DFT results

MgYSn2 [P4/mmm], applied [001]–[110] shear of +0.75% by HSE06 (remark: without LO-TO splitting) -> maximum zone-center phonon frequency (no LO-TO splitting) 208 cm⁻¹
Sr2SnPbSi [Pm], biaxial ε∥ = -2.4%, (010) plane by HSE06 (remark: without LO-TO splitting) -> maximum zone-center phonon frequency (no LO-TO splitting) 303 cm⁻¹
YbNi2Si2 [I4/mmm] by MACE-MPA-0 (machine-learned potential) (remark: without LO-TO splitting) -> maximum zone-center phonon frequency (no LO-TO splitting) 341 cm⁻¹
TiTaW2Si2 [Fmm2] by MACE-MPA-0 (machine-learned potential) (remark: without LO-TO splitting) -> maximum zone-center phonon frequency (no LO-TO splitting) 370 cm⁻¹
TlPO4 [Cmcm] by r²SCAN (remark: without LO-TO splitting) -> maximum zone-center phonon frequency (no LO-TO splitting) 1078 cm⁻¹
zinc sulphide [P3m1] by Stillinger-Weber (force field) (remark: without LO-TO splitting) -> maximum zone-center phonon frequency (no LO-TO splitting) 473 cm⁻¹; vs measured: ZnS (F-43m): highest zone-centre phonon = 278 cm⁻¹ (at 16 K, by Raman scattering)
chalcopyrite LGSe by HSE06 (remark: without LO-TO splitting) -> maximum zone-center phonon frequency (no LO-TO splitting) 338 cm⁻¹
Ca3In2Al [P4/mmm] by PBEsol (remark: without LO-TO splitting) -> maximum zone-center phonon frequency (no LO-TO splitting) 219 cm⁻¹
stannite-type Cu2HgSnSe4, +1.5% uniaxial deformation along [110], cell otherwise fixed by PBEsol (remark: without LO-TO splitting) -> maximum zone-center phonon frequency (no LO-TO splitting) 219 cm⁻¹
Mg3Mn2HgSe6 [P3m1], using the Mg3Mn2HgS6 cell parameters by PBEsol (remark: without LO-TO splitting) -> maximum zone-center phonon frequency (no LO-TO splitting) 349 cm⁻¹
K2PbGeBr6 [R3], under 1.5 GPa by PBEsol (remark: without LO-TO splitting) -> maximum zone-center phonon frequency (no LO-TO splitting) 165 cm⁻¹
NiPdAg4 [Pmmm], using the PtPdAg4 cell parameters by PBEsol (remark: without LO-TO splitting) -> maximum zone-center phonon frequency (no LO-TO splitting) 179 cm⁻¹
Cs3AgTe [P63/m], uniaxial [0001] strain of -1% by HSE06 (remark: without LO-TO splitting) -> maximum zone-center phonon frequency (no LO-TO splitting) 140 cm⁻¹
Mn2B [I4/mcm], +2% biaxial strain in the (100) plane, other dimensions held by HSE06 (remark: without LO-TO splitting) -> maximum zone-center phonon frequency (no LO-TO splitting) 598 cm⁻¹
YScGa2N4 [P4/mmm] by HSE06 (remark: without LO-TO splitting) -> maximum zone-center phonon frequency (no LO-TO splitting) 647 cm⁻¹
KLaSTe [R3m] by PBEsol (remark: without LO-TO splitting) -> maximum zone-center phonon frequency (no LO-TO splitting) 202 cm⁻¹